Calculations on chalcopyrite zinc silicon diphosphide ((001)-plane biaxial strain: +1.6%, cell clamped out of plane) with r2SCAN50 yield a calculated smallest valence-to-conduction band gap at the same k-point of 4.053 eV. As measured, unstrained ZnSiP2 (chalcopyrite, I-42d) has a smallest direct gap of 2.98 eV (A transition, pseudodirect material).
With GW (G0W0@HSE06), we obtain for Y6WO12 (R-3) a calculated smallest valence-to-conduction band gap at the same k-point of 5.336 eV.
With PET-MAD-S 1.6 (machine-learned potential), we obtain for Pd7Tl (Fm-3m) a polycrystalline longitudinal sound velocity of 3.960 km/s, a transverse sound velocity v_t of the polycrystalline aggregate of 1.647 km/s and a Debye characteristic temperature from elastic data of 221.5 K.
Calculations on ZrCu₄S₄ (I4̄2m) with GGA-PBEsol yield a m_h* (harmonic average over directions) of 1.636 m0 and a median energy of optical excitations of 3.768 eV.
With HLE17, we obtain for AuRuY (Imma) (in the YRuIr lattice) a density of states within about 0.2 eV of the Fermi energy of 0.879 states/eV per atom.
Calculations on Zn₂CuPdSr₄ (P6̄m2) with BEEF-vdW yield a cell volume per atom of 34.4 A^3/atom.
With r²SCAN, we obtain for AuMgSrSi₂ (I4̄m2) an elastic constant C33 of 155.6 GPa, an elastic constant C44 of 62.42 GPa, a ν (Hill average) of 0.215, a polycrystalline longitudinal sound velocity of 4.955 km/s, a transverse sound velocity v_t of the polycrystalline aggregate of 2.987 km/s and a Debye characteristic temperature from elastic data of 359.6 K.
Calculations on Sc₂TeSe (P4/mmm) with HSE12 yield a density of states within about 0.2 eV of the Fermi energy of 0.438 states/eV per atom and an average v_F of 8.323 10⁵ m/s.
Calculations on IrO2 (P42/mnm) (+1.12% shear strain between [100] and [001]) with HSE yield a density of states within about 0.2 eV of the Fermi energy of 0.374 states/eV per atom, an energy relative to the unstrained structure of 0.513 meV atom⁻¹ and a tangential stress of 1.413 GPa.
With r²SCAN, we obtain for Ni₂FeB (Pnma) (remark: doubtful: it includes the strain energy of another functional's geometry) a heat of formation of -0.20 eV per atom.
With r²SCAN, we obtain for Pd₃RhFe₄ (P4/mmm) a heat of formation of -0.12 eV per atom.
With r²SCAN, we obtain for ThSi2-type YSi2 (I41/amd) (-0.5% biaxial strain in the (110) plane) a cell volume per atom of 19.1 A^3/atom. As measured, unstrained YSi2 (P6/mmm) has a volume of 17.71 Å³/atom (diffraction).
With rMS-RPBEl, we obtain for murdochite (PbCu₆O₈) (at 6 gigapascals) a cell volume per atom of 13.0 A^3/atom.
Calculations on XeC₂O₄F₂ (C2/m) ((100)-plane biaxial strain: -4.5%, cell clamped out of plane) with r2SCAN+D3(BJ) (remark: doubtful) yield a m_h* (harmonic average over directions) of 3.949 m0.
Calculations on In₂NAs (P3m1) with r²SCAN yield a cell volume per atom of 22.3 A^3/atom.
With DFT-LDA, we obtain for Fe2CoPdNi4 (P4/mmm) a lowest optical-branch frequency at the BZ center (negative for an imaginary mode) of 143.8 cm⁻¹.